First-principles data

formula; symmetry; system; theory; remark; theoretical Eg [eV]; experimental value
orthorhombic BaH2; -; -; PBEsol; -; 2.5; -
Ge3Si3N8; P-6; -3% biaxial strain in the (0001) plane, other dimensions held; HSE06@PBE; -; 5.1; -
Ni4WNb3Si4; Pm; -1.6% equibiaxial strain in (001); LDA; -; 0.0; -
GaInO3 II; -; +1% equibiaxial strain in (0001); HSE06@PBE; -; 3.0; unstrained GaInO3 (β-Ga2O3 type, C2/m): band gap 3.3 eV (approximate)
Mg2CaSb2; P-3m1; -; HSE06@PBE; -; 1.4; -
rutile MgF2; P42/mnm; -3.6% biaxial strain in the (001) plane, other dimensions held; GW (G₀W₀@PBE); -; 11.9; unstrained MgF2 (P42/mnm): band gap 12.4 eV (reflectance)
Bi4AsTe4Cl; C2/m; -1% equibiaxial strain in (100); PBE+D3(BJ); -; 0.0; -
Cd2SSe; P3m1; -; PBE; -; 0.6; -
InS; P-6m2; cell parameters taken from InSe; PBE+D3(BJ); -; 0.4; unstrained InS (Pnnm): band gap 1.9 eV (single crystal, 300 K, optical measurements)
CuPt-ordered AlGaAs2; R3m; -; HSE06@PBE; -; 1.6; -
β-Sn3N4; P6_3/m; -; PW91; doubtful: the gap is so narrow that the bands may be crossed or inverted; 0.1; Sn3N4 (γ, spinel, Fd-3m): band gap 1.55 eV
AlGaScN3; Imm2; +1% equibiaxial strain in (001); rSCAN; -; 2.2; -
TaAlO4; Cmmm; -; r2SCAN0; -; 4.5; -
Zn2SiO4; I-42d; +6.75% shear strain between [110] and [001]; PBE0@PBE; -; 5.1; unstrained Zn2SiO4 (willemite, R-3): band gap 5.4 eV
GeSi2N4; P2_1/m; shear strain of +4.5% between the [010] and [100] directions; GFN1-xTB (tight binding); -; 3.7; -
InSc5Y2N8; Cmmm; shear strain of +1.5% between the [010] and [001] directions; r²SCAN; -; 0.8; -